Computed values

With DFT-PBEsol, we obtain for MgZnSi2O6 (R3) a single-crystal elastic constant C13 of 83.31 GPa, a single-crystal elastic constant C33 of 321.6 GPa, a single-crystal elastic constant C44 of 64.60 GPa, a Poisson's ratio νH in the Hill approximation of 0.282, a longitudinal sound speed in the polycrystalline material of 8.606 km s⁻¹ and a transverse acoustic velocity vT in polycrystalline form of 4.738 km s⁻¹.
With PET-OMat-S (machine-learned potential), we obtain for TaGe2 (P6222) a volume of 16 Å³ per atom. Experiment gives it a volume of 15.79 Å³/atom (diffraction).
With revPBE+D3(BJ), we obtain for Ca4AsI5 (I4/mmm) (remark: doubtful: it includes the strain energy of another functional's geometry) a formation enthalpy of -1.7 eV/atom.
Calculations on a sheet of GeSb2Se2Te2 (+1.2% biaxial strain in its plane) with DFT-PBEsol yield an average nearest-neighbor distance ⟨dNN⟩ of 2.850 Å, a geometric thickness (center to center of the outermost atoms) of 10.49 Å, a minimum first-shell coordination distance d_min of Ge of 2.648 Å and a longest Ge bond length in the first coordination shell of 2.648 Å.
With DFT (LDA), we obtain for Cd3ZnO4 (C2/m, monoclinic) (remark: doubtful: it includes the strain energy of another functional's geometry) a ΔE relative to the C2/m configuration of -0.015 meV per atom.
Calculations on Bi2LuAlO6 (R3) with RPBE yield a CBM effective mass of 1.14 m_e.
With PBE+D3(BJ), we obtain for AgBiSeTe (R3m, rhombohedral) a CBM effective mass of 0.33 m_e.
With DFT-PBEsol, we obtain for MgZnGaAl3O8 (R3m, rhombohedral) (under biaxial strain of +1.6% in the (0001) plane) a hole conductivity effective mass (directional harmonic mean) of 2.005 m_e, an E_strain of 5.775 meV per atom and an average in-plane stress (tensile positive) of 6.130 GPa.
With DFT (r2SCAN), we obtain for Ge2BiSbTe5 (Cm) (-0.75% biaxial strain in the (001) plane) a volume of 32 Å³ per atom.
Calculations on HfSeTe (P3m1, trigonal) (+2% strain applied along the [11-20] axis) with PBE+D3(BJ) yield a calculated bandgap of 0.0 eV.
Calculations on InGaAlP3 (Imm2, orthorhombic) (biaxially strained by +3% in the (001) plane, cell otherwise fixed) with DFT-PBE yield a CBM effective mass of 0.09 m_e.
Calculations on SrRu2ZrO6 (Fm-3m, cubic) with DFT-PBEsol yield an electronic density of states near the Fermi level (within about 0.2 eV) of 0.737 states/eV per atom, a spin polarization ratio near the Fermi energy of -51.48 % and a largest on-site spin moment of 0.518 Bohr magnetons.
With PET-OMat-S (machine-learned potential), we obtain for δ′-Ti2N (I41/amd) (+1.5% biaxial strain in the (001) plane) a volume of 13 Å³ per atom. Experiment gives unstrained Ti2N (I41/amd) a volume of 12.58 Å³/atom (diffraction).
Calculations on V3Al2N (P4132, cubic) with DFT (r2SCAN) yield an electronic density of states near the Fermi level (within about 0.4 eV) of 0.548 states/eV per atom.
With BLYP+D3(BJ), we obtain for theta-Al2O3 (uniaxial ε_[010] = +1.6%, ε⊥ = 0) a CBM effective mass of 0.40 m_e.
Calculations on RbKBrI (P4/mmm) with revPBE+D3 yield an elastic-constant Debye temperature TD of 128.6 K.
Calculations on Rb2PbO3 (Cmc21) (-2% biaxial strain in the (001) plane) with PET-MAD-S 1.6 (machine-learned potential) yield an E_strain of 4.899 meV per atom and an average in-plane stress (tensile positive) of -1.996 GPa.
With HSE06@PBE, we obtain for Sr6N2BiP (Fm-3m, cubic) a calculated bandgap of 1.4 eV.
Calculations on ZnSiN2 (P3m1, trigonal) (at 5 gigapascals) with PBE0@PBE yield a calculated bandgap of 3.1 eV.
Calculations on TiTaO4 (P-4m2, tetragonal) with DFT (r2SCAN) yield a net magnetic moment μ of 0.2 Bohr magnetons per atom.
With PBE+D3(BJ), we obtain for CaCl2 (R-3m, rhombohedral) a static dielectric constant of 6. When CaCl2 (deformed rutile, Pnnm) is measured, the static permittivity is 10.5.
With DFT (r2SCAN), we obtain for Ti2Si3C5 (R3m, rhombohedral) (uniaxial ε_[1-100] = +1.6%, ε⊥ = 0) an average nearest-neighbor distance ⟨dNN⟩ of 1.930 Å, a minimum first-shell coordination distance d_min of C of 1.864 Å and a longest C bond length in the first coordination shell of 2.098 Å.
With DFT-PBEsol, we obtain for CaHfNi4Si4 (C2/m) a lattice constant a of 10.24 Å, a lattice parameter b of 3.832 Å, a lattice parameter c of 7.671 Å, a density of 6.728 g/cm³, an average nearest-neighbor distance ⟨dNN⟩ of 2.377 Å and a lattice parameter β (conventional cell) of 111.9 °.
Calculations on ZrGeTe4 (Cmc21, orthorhombic) (-2.4% strain applied along the [001] axis) with PBE+D3(BJ) yield a volume of 28 Å³ per atom. Measurements on unstrained ZrGeTe4 (Cmc21) find a volume of 29.04 Å³/atom (150 K, diffraction).
With rev-vdW-DF2, we obtain for PbZnSe2 (R-3m) a density of 6.372 g/cm³, an average nearest-neighbor distance ⟨dNN⟩ of 2.651 Å, a lattice constant a of 4.105 Å, a lattice parameter c of 46.14 Å and a first-shell ⟨d⟩ at the Se site of 3.092 Å.
With vdW-DF-C09, we obtain for In2BSb3 (P-3m1, trigonal) an electronic density of states near the Fermi level (within about 0.2 eV) of 0.431 states/eV per atom.
Calculations on ScGe2SbTe5 (P3m1) with rev-vdW-DF2 yield a lattice constant a of 4.214 Å, a lattice parameter c of 17.06 Å, a density of 6.011 g/cm³, an average nearest-neighbor distance ⟨dNN⟩ of 2.932 Å, a minimum first-shell coordination distance d_min of Sc of 2.887 Å and a longest Sc bond length in the first coordination shell of 3.016 Å.
Calculations on CoNiO4 (R-3m) with PBE+D3(BJ) yield a lattice constant a of 2.811 Å, a lattice parameter c of 26.70 Å, a density of 4.951 g/cm³, an average nearest-neighbor distance ⟨dNN⟩ of 1.875 Å, a minimum first-shell coordination distance d_min of Co of 1.872 Å and a longest Co bond length in the first coordination shell of 1.872 Å.
Calculations on Ga2InSbAs2 (P3m1, trigonal) with PBE0 (remark: doubtful: the run may have ended in a false, metastable or unconverged electronic or spin state) yield a calculated bandgap of 0.0 eV.
With vdW-DF-C09, we obtain for alpha-Ti (P63/mmc) (-2.4% biaxial strain in the (0001) plane, other dimensions held) (remark: without LO-TO splitting) a maximum zone-center phonon frequency (no LO-TO splitting) of 231 1/cm.
With DFT (r2SCAN), we obtain for HfGeO4 (P-4m2, tetragonal) (remark: without LO-TO splitting) a maximum zone-center phonon frequency (no LO-TO splitting) of 751 1/cm.
Calculations on β-Zn2V2O7 with mBJ yield a calculated bandgap of 2.7 eV.